How well do first-principles methods describe CH10BN3 (I41/amd)?

Volume. Calculations give 8.41 Å³/atom with r²SCAN+rVV10. In the lab it is 9.17 Å³/atom (296 K, diffraction).